* Li2ZrF6 (P-31m, #162): LDA maximum phonon frequency at Γ with the non-analytical term correction 650 cm-1
* wurtzite CdS (P63mc): B3LYP (remark: the highest of several in any direction) wavenumber of the LO mode at the zone centre 287 cm-1; vs experiment: zone-centre LO phonon 306 cm⁻¹ (wurtzite, A1)
* iodargyrite (AgI), r2SCAN+rVV10 optimized structure: r2SCAN+rVV10 with independent particles and HSE06's gap, where absorption reaches 1 per μm computed optical gap E_opt 2.57 eV; vs experiment: band gap 2.8 eV
* spinel LiTi2O4: BLYP compressional wave velocity vp 7.76 km s⁻¹, transverse elastic wave velocity 4.38 km s⁻¹, θ_Debye 648 K; vs experiment: Debye temperature 657 K (normal spinel, ceramic, calorimetric, specific heat)
* EuOs4Sb12 (Im-3, #204): HSE06 θ_Debye 298 K; vs experiment: Debye temperature 304 K (filled skutterudite, single crystal, calorimetric, fitted together with an Einstein mode)
* NiNb2O6 (Pbcn): vdW-DF-cx (remark: in its own antiferromagnetic order) magnetization M 0.0 μB per atom
* CoSb2O6 (P42/mnm, #136): HSE06 θ_Debye 585 K
* cubic CoSe2: BLYP formation energy per atom -0.2 eV atom⁻¹; vs experiment: formation enthalpy -105.5 kJ/mol (298.15 K, selected mean of calorimetric and electrochemical cell values)
* SnP2S6 (R3, #146): PBE formation energy per atom -0.3 eV atom⁻¹
* hercynite (FeAl2O4): LAK local spin moment on Fe 3.30 Bohr magnetons
* alpha-Sr3(PO4)2: r2SCAN cohesive energy per atom 5.83 eV atom⁻¹
* Mo3Sb7 (Im-3m): HSE06 lattice constant a 9.544 angstrom; vs experiment: a = 9.569 Å (Guinier X-ray powder diffraction)
* ZrGeO4 (I41/a, #88): BEEF-vdW C33 265 GPa, C44 65.9 GPa, C66 99.1 GPa
* PbF2 (Fm-3m): B3LYP C33 106 GPa, C44 22.0 GPa, C66 22.0 GPa; vs experiment: C44 24.54 GPa (fluorite, single crystal)
* alpha-Bi2Te3: vdW-DF3-opt2 (remark: without LO-TO splitting) highest Γ-point phonon frequency 138 cm-1; vs experiment: highest zone-centre phonon 134 cm⁻¹ (single crystal, 298 K, A1g Raman mode, bulk, Raman spectroscopy)
* Cs2HfF6 (P-3m1, #164): r2SCAN, corrected for spin-orbit coupling formation energy per atom -3.7 eV atom⁻¹
* Cs3Bi2I6Cl3 (P-3m1): vdW-DF3-opt2 formation energy per atom -1.2 eV atom⁻¹
* Zr2SnC MAX phase (P63/mmc, #194): rVV10 isotropic shear modulus 78.5 GPa, polycrystalline elastic modulus E 195 GPa, aggregate Poisson's ratio 0.242, C11 218 GPa, C12 63.1 GPa, C13 86.8 GPa; vs experiment: Young's modulus 178 GPa
* α-P4S3: revPBE (remark: it relaxed far from the starting structure) lattice constant a 13.920 angstrom, unit-cell edge length b 13.046 angstrom, c 18.388 angstrom; vs experiment: a = 10.456, b = 9.548, c = 13.625 Å (diffraction, on the paper's own axes)
* Ni3Ti-type ZrPd3: r2SCAN+rVV10 cohesive energy per atom 5.68 eV atom⁻¹
* beta-MnB: vdW-DF2 local spin moment on Mn 1.86 Bohr magnetons
* orthorhombic ZnSb: vdW-DF3-opt2 bulk modulus 51 GPa; vs experiment: bulk modulus 54.75 GPa (single crystal, 300 K, Hill average of ultrasonic elastic constants)
* CoP2 (P21/c), on the r2SCAN structure: HSE06 with spin-orbit coupling computed Eg^dir 0.77 eV; vs experiment: band gap 0.34 eV (powder, temperature dependence of resistivity)
* Na2Zn3(SeO3)4 (C2/c, #15), structure relaxed at the r²SCAN level: G0W0@r2SCAN computed Eg^dir 6.40 eV